First-principles data

- CsZn4P2As (P4/mmm): GGA-PBEsol (remark: without LO-TO splitting) highest-frequency Γ mode without LO–TO splitting 309 1/cm
- rubidium lithium zinc fluoride RbLiZnF$_6$ (P312): PET-OMAD-S (machine-learned potential) (remark: without LO-TO splitting) highest-frequency Γ mode without LO–TO splitting 471 1/cm
- TiGeO4 (I-4m2): GGA-PBEsol (remark: without LO-TO splitting) highest-frequency Γ mode without LO–TO splitting 743 1/cm
- Al$_4$InSb$_4$As (Cm): r²SCAN (remark: without LO-TO splitting) highest-frequency Γ mode without LO–TO splitting 335 1/cm
- rubidium calcium chloride RbCa$_2$Cl$_5$ (Immm), +1.2% shear deformation between [010] and [100]: PET-OMAD-S (machine-learned potential) (remark: without LO-TO splitting) highest-frequency Γ mode without LO–TO splitting 252 1/cm
- GaAl$_2$Ag$_3$Sc$_3$Li$_3$ (Imm2), (001)-plane biaxial strain: +1%: GGA-PBEsol (remark: without LO-TO splitting) highest-frequency Γ mode without LO–TO splitting 396 1/cm
- GeBi2Se4 (R-3m), at 1.5 GPa: r2SCAN+rVV10 (remark: without LO-TO splitting) highest-frequency Γ mode without LO–TO splitting 193 1/cm
- Al$_5$N$_4$P (I-4m2): r²SCAN (remark: without LO-TO splitting) highest-frequency Γ mode without LO–TO splitting 770 1/cm
- Al$_5$P$_2$As$_2$Sb (I-4m2): GFN1-xTB (tight binding) (remark: without LO-TO splitting) highest-frequency Γ mode without LO–TO splitting 425 1/cm
- Sc$_4$CuC$_2$S (P-6m2): GGA-PBEsol (remark: without LO-TO splitting) highest-frequency Γ mode without LO–TO splitting 540 1/cm
- 3R-MoSe$_2$ (R3m): HSE06+D3 (remark: without LO-TO splitting) highest-frequency Γ mode without LO–TO splitting 371 1/cm; vs expt.: MoSe2 (2H, P63/mmc): highest zone-centre phonon 353 cm⁻¹ (few layers, film, 2 layers, 300 K, confocal Raman)
- AuZn2AlTe4 (I-42m), on the lattice of AgZn2AlTe4: HSE06 (remark: without LO-TO splitting) highest-frequency Γ mode without LO–TO splitting 308 1/cm
- V2Ru3Zn (P4/mmm): PET-MAD-S 1.6 (machine-learned potential) (remark: without LO-TO splitting) highest-frequency Γ mode without LO–TO splitting 331 1/cm
- Zr-Ru-Zn compound Zr$_2$RuZn (P4/mmm): r²SCAN (remark: without LO-TO splitting) highest-frequency Γ mode without LO–TO splitting 231 1/cm
- ordered NbAs$_{0.5}$P$_{0.5}$ (Pc), +5.4% shear deformation between [100] and [010]: r²SCAN (remark: without LO-TO splitting) highest-frequency Γ mode without LO–TO splitting 368 1/cm
- lead zinc sulfide Pb$_3$ZnS$_4$ (P4/mmm): r²SCAN (remark: without LO-TO splitting) highest-frequency Γ mode without LO–TO splitting 325 1/cm
- Cd2Pb2AsP2Sb (C2): r²SCAN (remark: without LO-TO splitting) highest-frequency Γ mode without LO–TO splitting 280 1/cm
- Sc$_4$Sb$_2$AsTe (Cmmm): GGA-PBEsol (remark: without LO-TO splitting) highest-frequency Γ mode without LO–TO splitting 254 1/cm
- wurtzite BeO (P63mc), at 6 GPa: GGA-PBEsol (remark: without LO-TO splitting) highest-frequency Γ mode without LO–TO splitting 891 1/cm; vs expt.: BeO (bromellite, P63mc) at ambient pressure: highest zone-centre phonon 1097 cm⁻¹ (Raman)
- SiO$_2$ (C2), (010)-plane biaxial strain: -1.6%: Tersoff (force field) (remark: without LO-TO splitting) highest-frequency Γ mode without LO–TO splitting 1258 1/cm; vs expt.: unstrained SiO2 (P42/mnm): highest zone-centre phonon 966.2 cm⁻¹ (Raman)
- Zn$_5$Cd$_3$S$_5$Se$_3$ (P3m1), with the lattice vectors of Mg$_3$Zn$_5$S$_5$Se$_3$: r²SCAN (remark: without LO-TO splitting) highest-frequency Γ mode without LO–TO splitting 354 1/cm
- platinum nickel oxide PtNiO$_4$ (P2/m): r2SCAN+D3(BJ) (remark: without LO-TO splitting) highest-frequency Γ mode without LO–TO splitting 625 1/cm
- Y4AsBiSb2 (Cmmm), -1.2% biaxial strain in the (001) plane: MACE-MPA-0 (machine-learned potential) (remark: without LO-TO splitting) highest-frequency Γ mode without LO–TO splitting 187 1/cm
- SrZrSe2 (P63/mmc): SevenNet-l3i5 (machine-learned potential) (remark: without LO-TO splitting) highest-frequency Γ mode without LO–TO splitting 212 1/cm
- Pd-Ni compound Pd$_2$Ni (I4/mmm), +2% axial strain in the [001] direction: r²SCAN (remark: without LO-TO splitting) highest-frequency Γ mode without LO–TO splitting 233 1/cm
- gallium indium aluminum nitride Ga$_2$In$_2$AlN$_5$ (R-3m), with the lattice vectors of Sc$_2$In$_2$AlN$_5$: MACE-MPA-0 (machine-learned potential) (remark: without LO-TO splitting) highest-frequency Γ mode without LO–TO splitting 546 1/cm
- zirconium molybdenum nitride ZrMoN (P4/nmm): HSE06 (remark: without LO-TO splitting) highest-frequency Γ mode without LO–TO splitting 565 1/cm
- In2Ga2As3Sb (P3m1), +1% biaxial strain in the (0001) plane, other dimensions held: GGA-PBEsol (remark: without LO-TO splitting) highest-frequency Γ mode without LO–TO splitting 241 1/cm
- ScSiTe3 (P-31m): rVV10 (remark: without LO-TO splitting) highest-frequency Γ mode without LO–TO splitting 486 1/cm
- AuCu4Sb (F-43m): HSEsol (remark: without LO-TO splitting) highest-frequency Γ mode without LO–TO splitting 305 1/cm
- Al$_2$In$_2$PSb$_2$As (C2): LDA (remark: without LO-TO splitting) highest-frequency Γ mode without LO–TO splitting 390 1/cm
- B19 PtV, +0.8% axial strain in the [010] direction: MEAM (force field) (remark: without LO-TO splitting) highest-frequency Γ mode without LO–TO splitting 367 1/cm